Relaxed structures from a DFT study of Bi on Ti's site in BaTiO3 (P4mm)

They can include metastable forms and reference structures, such as a clean host or a free molecule. Learned potentials proposed many of the starting structures, and made any amorphous part.

A periodic cell (Ba12BiO36Ti11, charge +1), relaxed in r2SCAN with forces of up to 0.34 eV/Å left:
60
Lattice="-3.972 -7.944 -4.1134 3.972 -7.944 4.1134 -7.944 3.972 4.1134" pbc="T T T"
Ti -6.037 -5.961 -2.168
O -1.985 -11.913 -2.01
O -3.97 -9.947 -2.015
O -5.964 -7.951 -2.003
O -1.992 -8.029 -1.987
O -7.938 -5.955 -2.022
O -4.049 -5.957 -1.989
Bi -1.99 -5.96 -2.037
O -1.971 -3.889 -1.98
Ba -7.929 -3.986 -0.051
Ba -4.006 -7.971 0.024
Ba -3.996 -3.952 0.013
O -2.001 -13.901 0.103
O -5.964 -9.931 0.116
O -1.98 -9.941 0.112
O -9.926 -5.975 0.104
O -5.968 -5.952 0.115
O -1.986 -5.959 0.1
O -5.94 -1.983 0.107
O -1.979 -1.978 0.118
Ti -5.968 -9.934 1.972
Ti -2.004 -9.947 1.951
Ti -9.919 -6.019 1.953
Ti -5.972 -5.957 1.952
Ti -5.883 -1.985 1.95
Ti -1.953 -1.976 1.956
O -5.953 -11.933 2.092
O -1.991 -11.911 2.113
O -7.959 -9.933 2.097
O -3.965 -9.925 2.092
O 0.011 -9.916 2.094
O -5.959 -7.939 2.104
O -1.979 -7.933 2.11
O 1.991 -7.945 2.103
O -7.94 -5.973 2.105
O -3.956 -5.962 2.105
Ti -1.997 -5.961 2.052
O 0.001 -5.955 2.099
O -5.945 -3.969 2.11
O -1.982 -3.979 2.108
O -7.865 -1.985 2.125
O -3.974 -1.989 2.104
O -5.942 0.015 2.097
O -5.963 -9.935 4.106
Ba -7.97 -7.937 4.072
Ba -3.96 -7.938 4.056
Ba 0 -7.945 4.085
Ba -7.937 -3.989 4.116
Ba -3.963 -3.957 4.076
Ba -0.011 -3.965 4.099
Ba -7.931 0.017 4.114
Ba -3.952 -0.008 4.077
O -1.986 -5.961 4.175
O -5.956 -5.942 4.224
O -5.953 -1.978 4.232
Ti -2.028 -5.961 6.062
Ti -5.985 -5.899 6.063
Ti -5.958 -1.987 6.069
O -3.951 -5.946 6.203
Ba -3.993 -3.98 8.184

A periodic cell (Ba12BiO36Ti11, charge -1), relaxed in r2SCAN with forces of up to 0.27 eV/Å left:
60
Lattice="-3.972 -7.944 -4.1134 3.972 -7.944 4.1134 -7.944 3.972 4.1134" pbc="T T T"
Ti -6.041 -5.961 -2.176
O -1.987 -11.962 -1.994
O -2.018 -8.176 -1.982
O -7.983 -5.951 -2.001
O -4.208 -5.956 -1.942
Ba -7.946 -3.991 -0.061
O -5.95 -9.926 0.033
Ba -4.006 -7.973 0.004
Ba -0.012 -7.962 -0.009
Ba -3.986 -3.959 -0.007
Ba -0.008 -3.961 -0.006
O -2.015 -13.906 0.08
O -1.967 -9.973 0.103
O -9.938 -6.008 0.071
O -6.006 -5.951 0.12
O -5.933 -2.009 0.075
O -1.987 -1.955 0.125
O -1.988 -5.988 0.227
Ti -9.926 -6.035 1.949
Ti -5.898 -1.982 1.935
Ti -6.011 -9.938 1.987
O -3.942 -9.919 2.044
Ti -2.033 -9.938 1.956
Ti -5.973 -5.955 1.958
Bi -9.947 -1.995 2.036
Ti -1.977 -1.978 2
O -2.026 -11.904 2.108
O 0.011 -9.9 2.084
O -1.989 -7.968 2.137
O -5.963 -7.94 2.063
O 1.997 -7.913 2.118
O -7.949 -6.008 2.107
O -3.984 -5.991 2.129
Ti -2.015 -5.957 2.064
O 0.005 -5.972 2.117
O -5.921 -4.004 2.092
O -2.004 -4.005 2.122
O -0.019 -2.053 2.084
O -3.951 -2.02 2.105
O -5.93 -0.004 2.079
O -2.028 -0.018 2.099
O 2.031 -11.7 2.156
O -7.73 -2.024 2.157
O -5.938 -9.947 3.897
Ba -0.016 -7.955 4.092
Ba -7.97 -7.949 4.076
Ba -3.978 -7.944 4.063
Ba -3.972 -3.961 4.083
Ba -0.033 -3.966 4.097
Ba -3.97 -0.02 4.072
O -1.993 -5.986 4.191
O -5.973 -5.93 4.199
O -5.948 -1.99 4.233
Ti -2.028 -5.967 6.08
Ti -6.01 -5.905 6.069
Ti -5.994 -1.995 6.074
O -3.936 -5.913 6.203
O -1.978 -3.994 6.159
O -3.978 -1.992 6.177
Ba -3.994 -3.995 8.192

A periodic cell (Ba12BiO36Ti11, atomic moments summing to 1 μB), relaxed in r2SCAN with forces of up to 0.30 eV/Å left:
60
Lattice="-3.972 -7.944 -4.1134 3.972 -7.944 4.1134 -7.944 3.972 4.1134" pbc="T T T"
Ti -6.035 -5.961 -2.178
Bi -1.994 -5.959 -2.066
O -1.984 -11.932 -2.01
O -1.998 -8.104 -1.986
O -5.976 -7.949 -2.012
O -7.952 -5.944 -2.013
O -4.13 -5.946 -1.978
Ba -7.936 -3.987 -0.059
Ba -4.011 -7.967 0.01
Ba -3.985 -3.951 0.002
O -2.005 -13.894 0.087
O -5.955 -9.923 0.078
O -1.976 -9.949 0.106
O -9.93 -5.988 0.082
O -5.98 -5.943 0.113
O -5.93 -1.988 0.086
O -1.98 -1.965 0.119
O -1.988 -5.965 0.17
Ti -9.925 -6.018 1.943
Ti -5.891 -1.984 1.939
Ti -5.976 -9.931 1.979
Ti -2.012 -9.942 1.95
Ti -5.971 -5.953 1.951
Ti -1.965 -1.976 1.972
O -5.95 -11.927 2.071
O -2.006 -11.898 2.111
O 2.018 -11.754 2.136
O -7.955 -9.924 2.078
O -3.952 -9.915 2.07
O 0.015 -9.901 2.086
O -5.957 -7.932 2.085
O -1.985 -7.943 2.121
O 1.999 -7.925 2.106
O -7.94 -5.988 2.1
O -3.967 -5.968 2.115
Ti -1.999 -5.957 2.053
O 0.005 -5.956 2.105
O -5.933 -3.976 2.095
O -1.99 -3.979 2.115
O -7.791 -1.99 2.128
O -3.964 -1.994 2.1
O -0.006 -2.02 2.09
O -5.93 0.016 2.085
O -5.958 -9.932 3.987
Ba -7.976 -7.931 4.07
Ba -3.962 -7.932 4.056
Ba 0.003 -7.938 4.082
Ba -7.939 -3.983 4.11
Ba -3.963 -3.95 4.077
Ba -0.021 -3.966 4.098
Ba -7.942 0.015 4.107
Ba -3.95 -0.01 4.068
O -1.988 -5.967 4.18
O -5.961 -5.93 4.205
O -5.949 -1.976 4.227
Ti -2.024 -5.96 6.067
Ti -5.997 -5.895 6.056
Ti -5.968 -1.987 6.067
O -3.938 -5.926 6.198
Ba -3.999 -3.984 8.18

A periodic cell (Ba26BiO78Ti25, charge +1), relaxed in r2SCAN with forces of up to 0.11 eV/Å left:
130
Lattice="11.9159 3.972 0 0 11.9159 -4.1134 3.972 0 12.3402" pbc="T T T"
Ti 1.991 9.849 -2.168
Ti 5.954 9.934 -2.161
Ti 9.918 9.931 -2.165
Ti 9.957 13.901 -2.166
O 1.983 7.946 -2.008
O 5.961 7.941 -2.01
O 3.976 9.916 -2.01
O 7.947 9.923 -2.012
O 11.917 9.93 -2.009
O 1.982 11.83 -1.977
O 5.971 11.911 -2.007
O 9.921 11.914 -2.013
O 7.944 13.896 -2.007
O 11.907 13.886 -2.012
Ba 3.986 3.987 -0.05
Ba 7.937 3.972 -0.05
O 1.977 1.986 -0.013
Ba 3.981 7.949 -0.033
Ba 7.93 7.95 -0.04
Ba 11.89 7.961 -0.049
Ba 4.009 11.884 0.017
Ba 7.945 11.907 -0.023
Ba 11.896 11.915 -0.031
O 5.974 1.985 0.11
O 1.983 5.979 0.112
O 5.957 5.959 0.115
O 9.906 5.957 0.098
O 1.983 9.919 0.124
O 5.96 9.926 0.12
O 9.924 9.926 0.114
O 9.922 13.897 0.119
Ti 6.039 1.984 1.949
Ti 1.968 6.036 1.95
Ti 9.842 5.954 1.942
Ti 5.921 5.954 1.955
Ti 5.963 9.918 1.967
Ti 9.921 9.919 1.956
Ti 1.981 9.952 1.956
Ti 9.917 13.885 1.965
Bi 1.981 1.985 2.072
O 4.053 1.987 2.132
O 5.973 3.978 2.107
O 9.909 3.964 2.102
O 1.984 4.057 2.135
O 3.976 5.972 2.105
O 7.943 5.961 2.106
O 11.826 5.956 2.13
O 1.985 7.945 2.115
O 5.964 7.941 2.11
O 9.913 7.946 2.105
O 3.969 9.927 2.11
O 7.941 9.932 2.11
O 11.91 9.945 2.105
O 5.953 11.913 2.115
O 9.921 11.916 2.109
O 11.918 13.899 2.108
Ba 11.872 3.94 4.131
Ba 4.005 4.001 4.134
Ba 7.939 3.967 4.1
Ba 3.975 7.948 4.093
Ba 7.936 7.944 4.093
Ba 11.874 7.973 4.13
Ba 3.979 11.905 4.092
Ba 7.938 11.909 4.087
Ba 11.902 11.918 4.089
O 1.981 1.984 4.227
O 5.968 1.983 4.24
O 5.96 5.958 4.232
O 9.914 5.955 4.238
O 5.957 9.92 4.226
O 9.923 9.929 4.232
O 13.9 9.938 4.233
O 9.93 13.896 4.222
O 13.9 13.9 4.223
Ti 5.96 1.979 6.077
Ti 5.956 5.963 6.077
Ti 9.913 5.952 6.074
Ti 5.949 9.925 6.07
Ti 9.918 9.931 6.075
Ti 13.894 9.937 6.066
Ti 9.92 13.899 6.063
Ti 13.89 13.899 6.06
O 3.957 1.983 6.226
O 7.942 1.983 6.23
O 5.955 3.971 6.228
O 9.929 3.969 6.226
O 13.9 3.978 6.225
O 3.971 5.954 6.222
O 7.943 5.955 6.229
O 11.925 5.955 6.225
Ti 13.893 5.965 6.176
O 5.958 7.939 6.221
O 9.93 7.944 6.226
O 13.899 7.933 6.224
O 3.971 9.929 6.22
O 7.943 9.93 6.225
O 11.915 9.928 6.22
O 5.954 11.906 6.21
O 9.927 11.915 6.224
O 13.901 11.916 6.22
O 11.92 13.901 6.213
Ba 3.976 3.975 8.201
Ba 7.941 3.963 8.197
Ba 11.899 3.961 8.204
Ba 3.963 7.932 8.186
Ba 7.949 7.937 8.191
Ba 11.904 7.953 8.201
Ba 7.958 11.899 8.181
Ba 11.92 11.91 8.186
Ba 15.867 15.871 8.174
O 5.953 1.983 8.34
O 5.957 5.962 8.337
O 9.927 5.957 8.335
O 13.894 5.956 8.294
O 5.954 9.911 8.335
O 9.928 9.932 8.338
O 13.899 9.926 8.337
O 13.899 13.902 8.337
Ti 5.953 1.971 10.186
Ti 5.954 5.924 10.175
Ti 9.926 5.963 10.173
Ti 13.895 5.958 10.175
O 3.954 1.985 10.31
O 7.949 1.985 10.321
O 5.955 3.981 10.321
O 9.927 3.972 10.332
O 13.901 3.978 10.322
O 7.941 5.96 10.332
O 11.919 5.957 10.315
O 13.901 7.935 10.323

A periodic cell (Ba26BiO78Ti25, charge -1), relaxed in r2SCAN with forces of up to 0.13 eV/Å left:
130
Lattice="11.9159 3.972 0 0 11.9159 -4.1134 3.972 0 12.3402" pbc="T T T"
O 5.998 13.897 -4.034
Ti 1.989 9.855 -2.193
Ti 5.956 9.936 -2.168
Ti 9.921 9.936 -2.162
Ti 9.942 13.903 -2.172
O 1.991 7.902 -2.009
O 5.972 7.931 -2.016
O 4.003 9.882 -2.032
O 7.957 9.906 -2.014
O 11.915 9.919 -2.012
O 1.989 11.683 -1.956
O 6.01 11.885 -2.024
O 9.924 11.899 -2.014
O 7.988 13.882 -1.994
O 11.9 13.853 -2.031
O 1.994 1.984 -0.22
Ba 3.987 3.985 -0.062
Ba 7.94 3.97 -0.051
Ba 11.896 7.965 -0.061
Ba 3.982 7.953 -0.037
Ba 7.926 7.956 -0.041
Ba 4.008 11.896 0.006
Ba 7.952 11.917 -0.02
Ba 11.905 11.923 -0.038
O 1.985 5.99 0.079
O 5.956 5.963 0.092
O 9.894 5.963 0.062
O 1.991 9.899 0.132
O 5.96 9.934 0.105
O 9.927 9.934 0.098
O 9.942 13.907 0.113
Ti 6.035 1.988 1.937
Ti 1.98 6.035 1.927
Ti 5.941 5.958 1.944
Ti 9.85 5.957 1.92
Ti 9.923 9.928 1.947
Bi 1.986 1.988 2.03
Ti 1.985 9.941 1.961
Ti 5.961 9.924 1.961
Ti 9.924 13.893 1.964
O 6.001 3.994 2.086
O 9.89 3.953 2.081
O 3.995 6.014 2.092
O 7.905 5.979 2.115
O 1.989 7.99 2.139
O 5.969 7.961 2.096
O 9.883 7.977 2.085
O 3.982 9.941 2.107
O 7.939 9.954 2.102
O 11.892 9.98 2.088
O 5.959 11.911 2.109
O 9.923 11.931 2.105
O 11.918 13.913 2.107
O 4.207 1.976 2.169
O 1.991 4.21 2.173
O 11.678 5.972 2.162
Ba 11.888 3.948 4.113
Ba 4.006 3.994 4.119
Ba 7.94 3.969 4.098
Ba 7.934 7.945 4.082
Ba 3.974 7.953 4.088
Ba 11.882 7.972 4.115
Ba 3.978 11.91 4.092
Ba 7.941 11.917 4.078
Ba 11.914 11.925 4.087
O 5.95 5.959 4.225
O 9.889 5.96 4.25
O 5.962 9.911 4.212
O 9.932 9.929 4.224
O 9.953 13.898 4.213
O 13.907 13.904 4.234
O 6.002 1.985 4.267
O 13.9 9.968 4.252
O 1.979 1.99 4.353
Ti 5.96 1.981 6.123
Ti 5.961 5.96 6.076
Ti 9.922 5.951 6.078
Ti 5.954 9.924 6.065
Ti 9.928 9.929 6.07
Ti 13.901 9.931 6.075
Ti 9.916 13.9 6.064
Ti 13.892 13.898 6.071
O 3.974 1.99 6.247
O 7.964 1.992 6.23
O 5.959 3.985 6.221
O 9.931 3.975 6.224
O 3.975 5.96 6.222
O 7.938 5.962 6.232
O 11.901 5.962 6.247
Ti 13.899 5.959 6.176
O 5.96 7.938 6.205
O 9.929 7.95 6.222
O 13.897 7.958 6.25
O 3.979 9.929 6.22
O 7.952 9.93 6.216
O 11.914 9.934 6.221
O 5.963 11.886 6.162
O 9.937 11.912 6.219
O 13.907 11.923 6.235
O 11.933 13.902 6.21
O 13.901 3.972 6.255
Ba 3.979 3.974 8.202
Ba 7.941 3.964 8.193
Ba 11.905 3.962 8.206
Ba 3.965 7.928 8.184
Ba 7.953 7.932 8.183
Ba 11.905 7.953 8.205
Ba 3.959 11.897 8.164
Ba 7.961 11.899 8.165
Ba 11.932 11.91 8.188
O 5.97 1.983 8.277
O 5.957 5.97 8.319
O 9.924 5.958 8.336
O 13.881 5.961 8.327
O 5.962 9.893 8.293
O 9.937 9.93 8.322
O 13.9 9.93 8.336
O 13.908 13.902 8.321
Ti 5.935 1.976 10.205
Ti 5.956 5.943 10.17
Ti 9.924 5.965 10.177
Ti 13.886 5.96 10.189
O 3.954 1.983 10.274
O 7.985 1.981 10.279
O 5.961 3.988 10.278
O 9.936 3.973 10.331
O 13.907 3.977 10.336
O 7.95 5.949 10.328
O 11.914 5.953 10.315
O 13.906 7.936 10.334

A periodic cell (Ba26BiO78Ti25, atomic moments summing to 1 μB), relaxed in r2SCAN with forces of up to 0.13 eV/Å left:
130
Lattice="11.9159 3.972 0 0 11.9159 -4.1134 3.972 0 12.3402" pbc="T T T"
O 5.986 13.897 -4.018
Ti 1.984 9.854 -2.181
Ti 5.952 9.933 -2.165
Ti 9.916 9.932 -2.165
Ti 9.941 13.9 -2.17
O 1.984 7.923 -2.009
O 5.963 7.936 -2.014
O 3.985 9.898 -2.022
O 7.948 9.914 -2.012
O 11.913 9.924 -2.011
O 1.982 11.748 -1.97
O 5.988 11.898 -2.015
O 9.919 11.906 -2.013
O 7.963 13.889 -2
O 11.901 13.868 -2.021
O 1.98 1.985 -0.111
Ba 3.99 3.987 -0.058
Ba 11.887 7.962 -0.058
Ba 7.936 3.969 -0.049
Ba 3.98 7.951 -0.036
Ba 7.925 7.952 -0.041
Ba 4.005 11.887 0.011
Ba 7.945 11.912 -0.023
Ba 11.898 11.92 -0.035
O 1.981 5.986 0.094
O 5.955 5.961 0.103
O 9.893 5.959 0.084
O 1.985 9.909 0.127
O 5.957 9.93 0.113
O 9.921 9.931 0.104
O 9.929 13.902 0.116
Ti 6.031 1.985 1.942
Ti 1.973 6.031 1.937
Ti 5.933 5.957 1.949
Ti 9.847 5.954 1.932
Ti 9.92 9.923 1.95
Ti 1.98 9.941 1.958
Ti 5.959 9.921 1.964
Ti 9.918 13.89 1.965
Bi 1.982 1.986 2.051
O 4.135 1.983 2.148
O 5.986 3.986 2.099
O 9.896 3.958 2.093
O 1.985 4.139 2.148
O 3.982 5.992 2.099
O 7.922 5.969 2.111
O 11.743 5.961 2.143
O 1.984 7.967 2.125
O 5.964 7.952 2.103
O 9.894 7.96 2.097
O 3.973 9.934 2.108
O 7.937 9.943 2.106
O 11.899 9.963 2.096
O 5.955 11.914 2.113
O 9.918 11.922 2.107
O 11.914 13.905 2.107
Ba 11.878 3.941 4.121
Ba 3.999 3.997 4.126
Ba 7.94 3.967 4.098
Ba 3.971 7.949 4.089
Ba 7.932 7.945 4.087
Ba 11.877 7.973 4.12
Ba 3.978 11.909 4.089
Ba 7.937 11.912 4.083
Ba 11.907 11.919 4.087
O 5.953 5.958 4.229
O 9.9 5.957 4.244
O 5.957 9.916 4.219
O 9.925 9.928 4.227
O 13.897 9.951 4.241
O 9.938 13.897 4.218
O 13.901 13.901 4.228
O 1.979 1.985 4.308
O 5.981 1.984 4.254
Ti 5.957 1.98 6.098
Ti 5.956 5.962 6.078
Ti 9.918 5.951 6.077
Ti 5.95 9.925 6.066
Ti 9.921 9.928 6.072
Ti 13.895 9.93 6.07
Ti 9.921 13.898 6.063
Ti 13.89 13.895 6.066
O 3.968 1.986 6.239
O 7.949 1.987 6.233
O 5.956 3.976 6.224
O 9.927 3.971 6.225
O 13.898 3.972 6.242
O 3.971 5.957 6.22
O 7.939 5.958 6.229
O 11.91 5.958 6.237
Ti 13.895 5.958 6.172
O 5.956 7.939 6.213
O 9.927 7.946 6.223
O 13.895 7.945 6.239
O 3.972 9.927 6.218
O 7.945 9.928 6.22
O 11.912 9.929 6.219
O 5.955 11.896 6.192
O 9.929 11.913 6.221
O 13.901 11.917 6.226
O 11.921 13.899 6.21
Ba 3.977 3.975 8.2
Ba 7.938 3.966 8.196
Ba 11.901 3.963 8.202
Ba 3.959 7.927 8.186
Ba 7.948 7.931 8.187
Ba 11.902 7.949 8.203
Ba 7.962 11.896 8.169
Ba 11.924 11.906 8.188
Ba 15.862 15.867 8.167
O 5.958 1.984 8.327
O 5.955 5.967 8.328
O 9.922 5.956 8.336
O 13.886 5.957 8.32
O 5.955 9.899 8.315
O 9.93 9.928 8.33
O 13.896 9.926 8.335
O 13.899 13.899 8.328
Ti 5.952 1.978 10.203
Ti 5.953 5.94 10.171
Ti 9.925 5.963 10.176
Ti 13.893 5.957 10.185
O 3.948 1.983 10.297
O 7.962 1.982 10.304
O 5.955 3.987 10.305
O 9.929 3.97 10.331
O 13.899 3.973 10.328
O 7.943 5.955 10.33
O 11.911 5.953 10.317
O 13.898 7.937 10.328

A periodic cell (Ba12BiO36Ti11, charge +1), relaxed in HSE06 with forces of up to 0.23 eV/Å left:
60
Lattice="-3.972 -7.944 -4.1134 3.972 -7.944 4.1134 -7.944 3.972 4.1134" pbc="T T T"
Ti -6.041 -5.963 -2.188
O -1.985 -11.908 -2.001
O -3.973 -9.946 -2.008
O -5.965 -7.952 -1.999
O -1.987 -8.015 -1.968
O -7.93 -5.955 -2.019
O -4.034 -5.956 -1.97
Bi -1.986 -5.959 -2.041
O -1.968 -3.903 -1.964
Ba -7.937 -3.985 -0.069
Ba -4.015 -7.981 0.01
Ba -4.005 -3.944 0.002
O -2 -13.901 0.131
O -5.965 -9.932 0.145
O -1.978 -9.94 0.141
O -9.923 -5.972 0.135
O -5.968 -5.951 0.144
O -1.985 -5.958 0.097
O -5.942 -1.982 0.137
O -1.977 -1.977 0.145
Ti -2.006 -9.949 1.932
Ti -9.923 -6.017 1.933
Ti -5.98 -5.958 1.934
Ti -5.892 -1.985 1.933
Ti -1.956 -1.976 1.935
Ti -5.975 -9.937 1.953
Ti -2.001 -5.96 2.007
O -5.948 -11.935 2.089
O -1.991 -11.907 2.117
O -7.956 -9.933 2.102
O -3.958 -9.925 2.094
O 0.02 -9.914 2.102
O -5.953 -7.938 2.102
O -1.981 -7.926 2.107
O 1.992 -7.948 2.111
O -7.939 -5.971 2.113
O -3.948 -5.962 2.102
O 0.001 -5.957 2.101
O -5.943 -3.968 2.111
O -1.986 -3.982 2.106
O -7.881 -1.986 2.144
O -3.98 -1.99 2.107
O -5.94 0.016 2.098
Ba -3.967 -7.937 4.042
O -5.957 -9.935 4.132
Ba -7.96 -7.941 4.051
Ba -0.009 -7.94 4.068
Ba -7.922 -3.999 4.11
Ba -3.966 -3.961 4.064
Ba -0.02 -3.969 4.076
Ba -7.914 0.028 4.108
Ba -3.964 -0.007 4.064
O -1.989 -5.962 4.19
O -5.954 -5.943 4.253
O -5.954 -1.98 4.263
Ti -2.037 -5.964 6.028
Ti -5.99 -5.902 6.044
Ti -5.962 -1.986 6.051
O -3.94 -5.946 6.209
Ba -3.981 -3.978 8.163

A periodic cell (Ba12BiO36Ti11, net moment 1 μB), relaxed in HSE06 with forces of up to 0.12 eV/Å left:
60
Lattice="-3.972 -7.944 -4.1134 3.972 -7.944 4.1134 -7.944 3.972 4.1134" pbc="T T T"
Ti -6.037 -5.962 -2.196
O -1.985 -11.928 -1.999
O -1.993 -8.106 -1.98
O -5.981 -7.951 -2.005
O -7.948 -5.945 -2.009
O -4.131 -5.947 -1.972
Ba -7.935 -3.987 -0.082
Ba -4.015 -7.977 -0.002
Ba -3.997 -3.947 -0.012
O -2.012 -13.898 0.115
O -5.957 -9.923 0.116
O -1.975 -9.946 0.134
O -9.929 -5.989 0.109
O -5.979 -5.947 0.142
O -5.924 -1.988 0.113
O -1.98 -1.966 0.149
O -1.986 -5.962 0.187
Ti -2.019 -9.941 1.932
Ti -9.927 -6.018 1.921
Ti -5.976 -5.955 1.935
Ti -5.894 -1.985 1.92
Ti -5.988 -9.933 1.964
Ti -2.004 -5.957 2.019
Bi -9.935 -1.985 2.023
Ti -1.966 -1.977 1.952
O -5.942 -11.927 2.071
O -2.007 -11.893 2.111
O 2.016 -11.751 2.145
O -7.951 -9.929 2.083
O -3.95 -9.915 2.073
O 0.018 -9.894 2.091
O -5.949 -7.932 2.083
O -1.985 -7.939 2.124
O 1.996 -7.923 2.116
O -7.936 -5.987 2.105
O -3.963 -5.968 2.12
O 0.006 -5.958 2.113
O -5.925 -3.978 2.098
O -1.992 -3.979 2.122
O -7.785 -1.989 2.138
O -3.959 -1.997 2.11
O -0.006 -2.021 2.096
O -5.924 0.017 2.087
O -5.955 -9.934 4.007
Ba -7.967 -7.932 4.039
Ba -3.969 -7.929 4.037
Ba -0.008 -7.94 4.068
Ba -7.932 -3.99 4.094
Ba -3.968 -3.957 4.067
Ba -0.024 -3.962 4.076
Ba -7.926 0.024 4.097
Ba -3.964 -0.011 4.062
O -1.985 -5.966 4.203
O -5.962 -5.921 4.232
O -5.95 -1.98 4.258
Ti -2.031 -5.963 6.038
Ti -6.003 -5.897 6.035
Ti -5.974 -1.984 6.051
O -3.93 -5.924 6.207
Ba -3.991 -3.984 8.153

A periodic cell (Ba12BiO36Ti11, charge -1), relaxed in HSE06 with forces of up to 0.13 eV/Å left:
60
Lattice="-3.972 -7.944 -4.1134 3.972 -7.944 4.1134 -7.944 3.972 4.1134" pbc="T T T"
Ti -6.041 -5.961 -2.195
O -1.987 -11.962 -1.986
O -2.012 -8.195 -1.975
O -7.978 -5.951 -1.993
O -4.223 -5.957 -1.942
Ba -7.945 -3.995 -0.088
Ba -4.027 -7.987 -0.006
Ba -3.999 -3.953 -0.016
O -2.023 -13.905 0.107
O -1.972 -9.968 0.129
O -5.95 -9.929 0.078
O -9.939 -6.019 0.092
O -6.005 -5.953 0.146
O -5.919 -2.007 0.097
O -1.986 -1.963 0.158
O -1.99 -5.986 0.254
Ti -2.039 -9.937 1.934
Ti -9.932 -6.035 1.921
Ti -5.98 -5.956 1.939
Ti -5.901 -1.985 1.916
Ti -6.02 -9.936 1.98
Ti -2.019 -5.956 2.04
Bi -9.943 -2.001 2.01
Ti -1.982 -1.978 1.982
O -2.031 -11.898 2.114
O -7.943 -9.936 2.069
O -3.937 -9.917 2.052
O 0.014 -9.889 2.09
O -1.991 -7.966 2.144
O -5.956 -7.94 2.067
O 2 -7.91 2.13
O -7.943 -6.016 2.108
O -3.979 -5.993 2.137
O 0.009 -5.971 2.126
O -5.914 -4.008 2.094
O -2.004 -4.005 2.138
O -0.021 -2.058 2.093
O -3.948 -2.02 2.119
O -5.918 -0.001 2.08
O -2.032 -0.023 2.11
O 2.028 -11.683 2.159
O -7.712 -2.02 2.159
O -5.941 -9.945 3.905
Ba -7.979 -7.936 4.041
Ba -3.979 -7.935 4.034
Ba -0.011 -7.951 4.074
Ba -7.947 -3.999 4.088
Ba -3.974 -3.962 4.075
Ba -0.036 -3.964 4.086
Ba -7.943 0.015 4.095
Ba -3.968 -0.024 4.064
O -1.989 -5.986 4.213
O -5.972 -5.919 4.22
O -5.948 -1.992 4.265
Ti -2.027 -5.966 6.049
Ti -6.015 -5.902 6.042
Ti -5.999 -1.994 6.062
O -3.923 -5.913 6.212
O -1.973 -3.994 6.165
Ba -4.003 -4.002 8.159

A periodic cell (Ba12BiO36Ti11, charge +1), relaxed in DD-RSH-CAM with forces of up to 0.16 eV/Å left:
60
Lattice="-3.972 -7.944 -4.1134 3.972 -7.944 4.1134 -7.944 3.972 4.1134" pbc="T T T"
Ti -6.045 -5.964 -2.189
O -1.984 -11.91 -1.998
O -3.977 -9.945 -2.007
O -5.966 -7.953 -2.002
O -1.986 -8.015 -1.966
O -7.924 -5.954 -2.021
O -4.03 -5.956 -1.972
Bi -1.985 -5.959 -2.046
O -1.968 -3.902 -1.966
Ba -7.942 -3.985 -0.069
Ba -4.017 -7.98 0.006
Ba -4.005 -3.945 -0.004
O -1.997 -13.902 0.141
O -1.98 -9.943 0.148
O -1.983 -5.957 0.095
O -5.944 -1.982 0.145
O -5.966 -9.931 0.157
O -9.923 -5.972 0.154
O -5.972 -5.953 0.154
O -1.976 -1.975 0.151
Ti -2.013 -9.952 1.927
Ti -9.923 -6.023 1.936
Ti -5.987 -5.959 1.933
Ti -5.886 -1.985 1.931
Ti -1.955 -1.974 1.929
Ti -5.982 -9.938 1.956
Ti -2.004 -5.961 1.998
O -5.946 -11.935 2.089
O -1.991 -11.905 2.112
O -7.953 -9.932 2.107
O -3.953 -9.924 2.094
O 0.025 -9.913 2.101
O -5.951 -7.936 2.101
O -1.982 -7.92 2.101
O 1.993 -7.947 2.111
O -7.937 -5.972 2.115
O -3.941 -5.961 2.095
O 0.002 -5.958 2.097
O -5.942 -3.969 2.107
O -1.987 -3.985 2.1
O -7.882 -1.986 2.144
O -3.982 -1.989 2.103
O -5.938 0.016 2.095
Ba -3.971 -7.937 4.041
O -5.957 -9.937 4.136
Ba -7.955 -7.94 4.053
Ba -0.012 -7.939 4.06
Ba -7.921 -3.997 4.106
Ba -3.969 -3.961 4.061
Ba -0.024 -3.97 4.069
Ba -7.91 0.028 4.105
Ba -3.969 -0.007 4.064
O -1.989 -5.961 4.2
O -5.953 -5.943 4.263
O -5.949 -1.98 4.271
Ti -2.042 -5.964 6.019
Ti -5.995 -5.896 6.044
Ti -5.963 -1.986 6.048
O -3.933 -5.946 6.209
Ba -3.977 -3.98 8.162

A periodic cell (Ba12BiO36Ti11, net moment 1 μB), relaxed in DD-RSH-CAM with forces of up to 0.13 eV/Å left:
60
Lattice="-3.972 -7.944 -4.1134 3.972 -7.944 4.1134 -7.944 3.972 4.1134" pbc="T T T"
Ti -6.036 -5.962 -2.199
O -1.985 -11.928 -2
O -1.991 -8.108 -1.984
O -5.981 -7.951 -2.005
O -7.945 -5.946 -2.011
O -4.131 -5.948 -1.976
Ba -7.934 -3.989 -0.087
Ba -4.016 -7.977 -0.004
Ba -3.997 -3.947 -0.015
O -2.012 -13.899 0.124
O -5.957 -9.922 0.129
O -1.976 -9.945 0.146
O -9.93 -5.992 0.119
O -5.921 -1.989 0.122
O -1.985 -5.961 0.196
O -5.977 -5.948 0.152
O -1.98 -1.967 0.16
Ti -2.019 -9.94 1.931
Ti -9.93 -6.018 1.918
Ti -5.977 -5.955 1.933
Ti -5.896 -1.985 1.917
Ti -5.989 -9.933 1.963
Ti -2.004 -5.957 2.012
Bi -9.936 -1.985 2.015
Ti -1.97 -1.978 1.951
O -5.943 -11.927 2.071
O -2.008 -11.893 2.11
O 2.014 -11.748 2.139
O -7.949 -9.929 2.085
O -3.948 -9.915 2.076
O 0.021 -9.892 2.09
O -5.95 -7.932 2.084
O -1.986 -7.938 2.125
O 1.995 -7.923 2.114
O -7.935 -5.987 2.104
O -3.961 -5.968 2.121
O 0.008 -5.958 2.113
O -5.925 -3.978 2.096
O -1.991 -3.978 2.123
O -7.782 -1.988 2.135
O -3.96 -1.996 2.111
O -0.007 -2.022 2.095
O -5.924 0.017 2.083
O -5.955 -9.934 4.01
Ba -7.969 -7.93 4.035
Ba -3.969 -7.927 4.032
Ba -0.008 -7.94 4.064
Ba -7.933 -3.991 4.091
Ba -3.968 -3.957 4.064
Ba -0.024 -3.961 4.074
Ba -7.927 0.026 4.092
Ba -3.964 -0.011 4.06
O -1.985 -5.965 4.209
O -5.964 -5.919 4.24
O -5.951 -1.98 4.269
Ti -2.028 -5.963 6.03
Ti -6.002 -5.897 6.031
Ti -5.974 -1.984 6.051
O -3.925 -5.924 6.204
Ba -3.992 -3.987 8.149
